{"compound": "PdAuIn", "space_group": "I4mm", "method": "HSE06 hybrid DFT", "remark": "doubtful: it includes the strain energy of another functional's geometry", "ΔEf [eV per atom]": -0.45}
{"compound": "HgBiAsSe", "space_group": "R3m", "method": "DFT-LDA", "remark": "doubtful: it includes the strain energy of another functional's geometry", "ΔEf [eV per atom]": 0.05}
{"compound": "C10H4N2S2", "space_group": "P-1", "system": "at 2 GPa", "method": "rVV10", "conduction-band effective mass [m₀]": 1.76}
{"compound": "ZnCd7SeTe7", "space_group": "#160", "method": "DFT-LDA", "remark": "doubtful: the gap is so narrow that the bands may be inverted", "conduction-band effective mass [m₀]": 0.04}
{"compound": "Tl2SeCl4Br2", "space_group": "#139", "system": "-3% biaxial strain in the (001) plane", "method": "HSE06 hybrid DFT", "conduction-band effective mass [m₀]": 0.54}
{"compound": "Nb3V3Ge2Si", "space_group": "#189", "system": "no spin", "method": "AM05", "electronic density of states near the Fermi level (within about 0.4 eV) [states/eV per atom]": 1.022}
{"compound": "NbInO4", "space_group": "#13", "system": "+1.5% uniaxial strain along [010]", "method": "evGW@r2SCAN", "lowest photon energy hν with α ≥ 10 μm⁻¹ [eV]": 5.795, "reflectance at 589 nm [%]": 12.52, "refractive index n (λ = 589 nm)": 2.095, "extinction coefficient k at 589 nm": 0.000, "refractive index n (λ = 193 nm)": 3.216, "extinction coefficient k at 193 nm": 0.806}
{"compound": "ZnCu2GeS4", "space_group": "#40", "method": "PET-MAD-S 1.6 (machine-learned potential)", "compression modulus [GPa]": 72}
{"compound": "Al6Cu", "space_group": "#12", "system": "at 10 GPa", "method": "r2SCAN meta-GGA", "theoretical E_gap [eV]": 0.00}
{"compound": "Na2LaSbTe3S", "space_group": "Pm", "method": "rVV10", "hole effective mass (harmonic mean over directions) [m₀]": 0.497}
{"compound": "Cu2TiSc", "space_group": "#123", "method": "vdW-DF-cx", "electronic density of states near the Fermi level (within about 0.2 eV) [states/eV per atom]": 1.136, "average vF [10⁵ m/s]": 2.334, "spin polarisation near the Fermi level [%]": 17.42, "maximum atom-resolved spin moment [μB]": 0.318}
{"compound": "Ag2CaGe2", "space_group": "#139", "system": "+4.5% biaxial strain in the (001) plane, other dimensions held", "method": "r2SCAN meta-GGA", "average nearest-neighbor distance [Å]": 2.750, "shortest Ca nearest-neighbour distance [Å]": 3.419, "longest center-to-vertex distance in the Ca coordination polyhedron [Å]": 3.543}
{"compound": "LiPt", "space_group": "#59", "experiment": "LiPt (P-6m2): volume = 13.62 Å³/atom (diffraction)", "method": "DFT-LDA", "volume [Å^3/atom]": 13.6}
{"compound": "GaV3", "space_group": "#194", "experiment": "GaV3 (A15 (Cr3Si type), Pm-3n): density = 6.6 g/cm³", "method": "r2SCAN meta-GGA", "crystal density [g/cm^3]": 6.784, "average nearest-neighbor distance [Å]": 2.616, "lattice parameter a [Å]": 5.390, "lattice constant c [Å]": 4.330, "average Ga-site bond length (12 nearest neighbors) [Å]": 2.699}
{"compound": "Ni4AgPtFe2", "space_group": "#123", "method": "DFT (PBEsol)", "lowest zone-center optical phonon frequency (negative if imaginary) [cm⁻¹]": 120.4}
{"compound": "NbMo4", "space_group": "C2/m", "method": "MACE-MPA-0 (machine-learned potential)", "volume [Å^3/atom]": 16.1}
{"compound": "Sn2CoMn3V2", "space_group": "#160", "method": "DFT (PBEsol)", "volume [Å^3/atom]": 13.0}
{"compound": "Zn3Pt12Cr", "space_group": "#123", "system": "-1.5% biaxial strain in the (001) plane, other dimensions held", "method": "HSE06 hybrid DFT", "electronic density of states near the Fermi level (within about 0.4 eV) [states/eV per atom]": 0.567, "spin polarisation near the Fermi level [%]": 4.47, "maximum atom-resolved spin moment [μB]": 3.037, "energy relative to the unstrained structure [meV/atom]": 10.99, "average of the two in-plane principal stresses (tension taken as positive) [GPa]": -8.428}
{"compound": "MgLaCo2Sb2", "space_group": "P-3m1", "method": "DFT (PBEsol)", "single-crystal elastic constant C33 [GPa]": 132.9, "single-crystal elastic constant C44 [GPa]": 64.87, "isotropic Poisson ratio (VRH)": 0.266, "longitudinal acoustic velocity (polycrystalline average) [km/s]": 4.773, "vt (polycrystal) [km/s]": 2.694, "Debye temperature derived from elastic moduli [K]": 332.0}
{"compound": "Zr3Hf2N4", "space_group": "#164", "system": "-1.5% biaxial strain in the (0001) plane", "method": "SevenNet-l3i5 (machine-learned potential)", "volume [Å^3/atom]": 13.2}
{"compound": "Sn4Rh5CoZr4", "space_group": "#6", "method": "DFT (PBEsol)", "crystal density [g/cm^3]": 9.326, "average nearest-neighbor distance [Å]": 2.684, "lattice parameter a [Å]": 7.725, "b [Å]": 4.468, "lattice constant c [Å]": 7.736, "interaxial angle β in the conventional cell [deg]": 109.5}
{"compound": "CoYSm", "space_group": "#71", "system": "+1% biaxial strain in the (100) plane, other dimensions held", "method": "DFT (PBEsol)", "remark": "doubtful", "electronic density of states near the Fermi level (within about 0.2 eV) [states/eV per atom]": 3.676, "spin polarisation near the Fermi level [%]": 78.35, "maximum atom-resolved spin moment [μB]": 5.548, "energy relative to the unstrained structure [meV/atom]": 0.890, "average of the two in-plane principal stresses (tension taken as positive) [GPa]": 0.738}
{"compound": "CS2", "space_group": "#205", "system": "-1.6% biaxial strain in the (001) plane", "method": "rev-vdW-DF2", "volume [Å^3/atom]": 25.7}
{"compound": "SnFe4Co8Si3", "space_group": "#221", "method": "r2SCAN meta-GGA", "magnetic moment per atom [μB per atom]": 1.50}